First-principles data

crystal	space group	system	experiment	method	result
Ca2MgO3	Immm, orthorhombic	-	-	r2SCAN meta-GGA	gap slope with pressure -1.9 meV/GPa; calculated gap slope with log volume 0.24 eV; hydrostatic bulk modulus 127 GPa
La2Pt3Si	Pmm2	-	-	r2SCAN meta-GGA	reflectance (450 nm) 44 %; reflectance (550 nm) 48 %; reflectance (633 nm) 53 %; reflectance (650 nm) 53 %
La8Ge3AsTe4	R-3m	-	-	r²SCAN+rVV10	quadrupole coupling size (As) 10.8 MHz; highest NQR line (As) 5.40 MHz
Pd8InBi2	Immm, orthorhombic	-	-	r2SCAN meta-GGA	states at the Fermi level per eV per atom of its element (Pd 4d) 0.23; states at the Fermi level per eV per atom of its element (In 5s) 0.074; states at the Fermi level per eV per atom of its element (In 5p) 0.28; states at the Fermi level per eV per atom of its element (Bi 6s) 0.066; states at the Fermi level per eV per atom of its element (Bi 6p) 0.41
Sr3LaZnRuO8	Amm2, orthorhombic	-	-	r2SCAN meta-GGA	hole mass (along b) 2.1 m_e; hole mass (along c) 2.5 m_e; hole mass (along a) 5.9 m_e
Cd5GeBr12	C2/m, monoclinic	-	-	r²SCAN+rVV10	mean Bader charge (Cd) 1.08 e; mean Bader charge (Ge) 1.00 e; mean Bader charge (Br) -0.53 e
CsYPuI6	P312	-	-	r²SCAN+rVV10	distance to the next valence band of its spin 0.00 eV
KThP3O10	P212121	-	-	r2SCAN meta-GGA	electrons per atom (filled shells, K 3p) 6.0; band centre from the valence band top (filled shells, K 3p) -11.30 eV; electrons per atom (filled shells, Th 6d) 1.3; band centre from the valence band top (filled shells, Th 6d) -4.06 eV; electrons per atom (filled shells, Th 5f) 0.6; band centre from the valence band top (filled shells, Th 5f) -2.51 eV
CaNiC2	Amm2, orthorhombic	-	-	r2SCAN meta-GGA	elastic constant (C44) 133 GPa; elastic constant (C55) 56.4 GPa; elastic constant (C66) 54.9 GPa
Ba3Ag8Zn3	Immm	-	-	r2SCAN meta-GGA	colour CIELAB (L*) 85; colour CIELAB (a*) 1; colour CIELAB (b*) 2; colour CIELAB (C*) 2
Sc8Ge3Te4S	R-3m	-	-	r2SCAN meta-GGA	mean Bader basin volume (Sc) 11.9 Å³; mean Bader basin volume (Ge) 31.8 Å³; mean Bader basin volume (Te) 36.9 Å³; mean Bader basin volume (S) 27.9 Å³
Ba2MnIrO6	Fm-3m, cubic	-	-	r²SCAN+U	highest NQR line (O) 1.65 MHz
dipotassium trithionate	Pnma, orthorhombic	-	-	r2SCAN meta-GGA	electrons per atom (filled shells, K 3p) 6.0; band centre from the valence band top (filled shells, K 3p) -11.79 eV; electrons per atom (filled shells, S 3p) 2.4; band centre from the valence band top (filled shells, S 3p) -4.26 eV; electrons per atom (filled shells, O 2p) 4.9; band centre from the valence band top (filled shells, O 2p) -3.53 eV
NiSb2F8	C2/c, monoclinic	Sb-121 Moessbauer spectrometry	-	r2SCAN meta-GGA	isomer shift against InSb (Sb) -6.06 mm/s; quadrupole coupling (Sb) 15.94 mm/s; field gradient Vzz (Sb) -36.4 ×10²¹ V/m²; field gradient's asymmetry (Sb) 0.06
VFeCoGe	F-43m, cubic	-	VFeCoGe (alloy, Im-3m): saturation moment per atom = 0.4481 μB (100 K, magnetization isotherm to 3 T)	r2SCAN meta-GGA	magnetic moment 0.5 μB/atom
Sc6GaAs2Se3	C2/m, monoclinic	-	-	r2SCAN meta-GGA	mean Bader charge (Sc) 1.62 e; mean Bader charge (Ga) -1.81 e; mean Bader charge (As) -1.79 e; mean Bader charge (Se) -1.44 e